Calculated properties

HSE06 run on tetragonal BaLa2ZnS5 (space group I4/mcm) finished: V/N = 24.3 Å3/atom [observed: volume = 24.20 Å³/atom (diffraction)]
r2SCAN run on hexagonal SrGa2As2 (space group P63/mmc) finished: V/N = 24.4 Å3/atom
r2SCAN run on cubic K3BiO3 (space group I-43m) finished: V/N = 21.8 Å3/atom
HSE06 run on CaMnTeO6 (space group P312) finished: V/N = 12.4 Å3/atom